Calculations on TiNBr (space group R-3m) (-3% uniaxial strain along [11-20]) with vdW-DF-cx yield a calculated band-gap energy of 0.51 eV.
Calculations on NaInGeO4 (space group I-4) with MACE-MPA-0 (machine-learned potential) yield a VRH shear modulus G of 19.76 GPa, an aggregate Young's modulus Y (VRH) of 52.14 GPa, a second-order elastic constant C11 of 79.77 GPa, a second-order elastic constant C12 of 32.39 GPa, a second-order elastic constant C13 of 39.34 GPa and a second-order elastic constant C33 of 55.57 GPa.
With DFT-PBEsol, we obtain for sodium yttrium sulfide (space group R-3m, No. 166) a volume per atom of 22.1 Å3/atom. In the lab, it shows a volume of 22.49 Å³/atom (302 K, diffraction).
Calculations on K2YBiSe4 (space group P2/m, No. 10) with DFT-PBEsol yield a volume per atom of 29.0 Å3/atom.
Calculations on ordered K0.5Na0.5CuTe0.75Se0.25 (space group Cm, No. 8) with PET-OMAD-S+D3(BJ) (machine-learned potential) yield a volume per atom of 22.6 Å3/atom.
Calculations on WPtGe (space group P4/nmm, No. 129) with DFT (r2SCAN) yield a mean density of states in a window of roughly ±0.2 eV centred on EF of 0.642 states/eV per atom, an isotropically averaged Drude plasma energy of 4.300 eV, an intraband plasma frequency ωp (E ∥ ab) of 4.962 eV, a direction-averaged ρλ of 12.96 10⁻¹⁶ Ω m², a bulk resistivity × MFP, basal plane of 9.898 10⁻¹⁶ Ω m² and a c-axis resistivity–mean free path product of 33.91 10⁻¹⁶ Ω m².
With DFT (r2SCAN), we obtain for InGaBP3 (space group P63mc, No. 186) (-3% biaxial strain in the (0001) plane) a minimum optical phonon frequency ω_min at the Γ point (imaginary modes negative) of 40.85 cm^-1.
With DFT (r2SCAN), we obtain for Fe4Al3 (space group I4/mmm, No. 139) (+3% uniaxial strain along [001]) (remark: without LO-TO splitting) a highest optical phonon frequency at Γ of 347 cm^-1.